First-principles data

In experiments on Cd2SnO4 (Pbam), the volume is 12.51 Å³/atom (diffraction). DFT (PBEsol) predicts that Sr2PbO4-type cadmium stannate has a volume per atom of 12.6 Å^3/atom.
DFT (PBEsol) predicts that tetragonal MoIr<sub>6</sub>Ga (space group P4/mmm, tetragonal) has a volume per atom of 14.1 Å^3/atom.
DFT (r2SCAN) gives tetragonal Cs<sub>2</sub>PbCl<sub>2</sub>Br<sub>2</sub> (space group I4/mmm, tetragonal) a volume per atom of 41.4 Å^3/atom.
DFT (r2SCAN) gives orthorhombic Mo<sub>2</sub>CoIr<sub>2</sub>Si<sub>4</sub> (space group Imm2, orthorhombic) a volume per atom of 15.3 Å^3/atom.
PET-OMat-S (machine-learned potential) predicts that Au6Ag2Zn3 (space group C2/m) has a volume per atom of 17.0 Å^3/atom.
SevenNet-l3i5 (machine-learned potential) gives MgPb2Se3 (space group P-3m1) a volume per atom of 26.9 Å^3/atom.
rev-vdW-DF2 predicts that CsLiI2 (space group P4/nmm) has a volume per atom of 41.5 Å^3/atom.
DFT (PBEsol) predicts that orthorhombic Sr<sub>3</sub>CaRh<sub>2</sub>Ag<sub>2</sub>N<sub>2</sub> (space group Fmmm, orthorhombic) has a volume per atom of 20.8 Å^3/atom.
PET-MAD-S 1.6 (machine-learned potential) predicts that TiRh2Sn (space group I4/mmm) has a volume per atom of 15.6 Å^3/atom.
DFT (PBEsol) predicts that monoclinic Tl<sub>4</sub>CdHgSe<sub>4</sub> (space group P2/m, monoclinic) has a volume per atom of 28.8 Å^3/atom.
DFT (r2SCAN) predicts that orthorhombic Ta<sub>3</sub>V<sub>2</sub>Pd (space group Cmmm, orthorhombic) has a volume per atom of 15.9 Å^3/atom.
When VPd3 (I4/mmm) is measured, the volume is 14.34 Å³/atom (diffraction). MEAM (force field) predicts that D022 VPd3 (space group I4/mmm) (remark: not the ground state) has a volume per atom of 14.5 Å^3/atom.
r2SCAN+D3(BJ) gives cubic NaCaP (space group F-43m, cubic) a volume per atom of 25.2 Å^3/atom.
SevenNet-l3i5 (machine-learned potential) gives rhombohedral Ta<sub>4</sub>Nb<sub>2</sub>Al<sub>7</sub> (space group R3m, rhombohedral) a volume per atom of 16.5 Å^3/atom.
Experimentally, PtHg (P4/mmm) has a volume of 16.88 Å³/atom (diffraction). DFT (r2SCAN) predicts that PtHg (space group P4/mmm) has a volume per atom of 17.6 Å^3/atom.
hybrid DFT (HSE06) gives orthorhombic Ba<sub>2</sub>Sr<sub>2</sub>PbTe<sub>5</sub> (space group Amm2, orthorhombic) a volume per atom of 39.6 Å^3/atom.
PET-MAD-S 1.6 (machine-learned potential) predicts that monoclinic YSc<sub>2</sub>Hf<sub>3</sub>N<sub>6</sub> (space group C2/m, monoclinic) has a volume per atom of 12.0 Å^3/atom.
PET-MAD-S 1.6 (machine-learned potential) predicts that hexagonal Nb<sub>3</sub>Zr<sub>3</sub>GeSi<sub>2</sub> (space group P-62m, hexagonal) has a volume per atom of 18.3 Å^3/atom.
DFT (LDA) gives ZrTiGe2Te2 (space group P4mm) a volume per atom of 19.7 Å^3/atom.
rVV10 gives tetragonal Ni<sub>5</sub>AlSe<sub>2</sub> (space group I4/mmm, tetragonal) a volume per atom of 15.0 Å^3/atom.
SevenNet-0 (machine-learned potential) predicts that monoclinic Mg<sub>4</sub>MnCd<sub>3</sub>S<sub>4</sub>Te<sub>4</sub> (space group Cm, monoclinic) has a volume per atom of 28.9 Å^3/atom.
DFT (PBEsol) gives HfTa2SiGe (space group Pmc21) a volume per atom of 16.4 Å^3/atom.
In experiments on CsAuTe (Pmma), the volume is 39.55 Å³/atom (diffraction). DFT (r2SCAN) predicts that orthorhombic CsAuTe (space group Pmma, orthorhombic) has a volume per atom of 41.0 Å^3/atom.
DFT (r2SCAN) gives MnCr3Pt12 (space group Im-3m) a volume per atom of 14.8 Å^3/atom.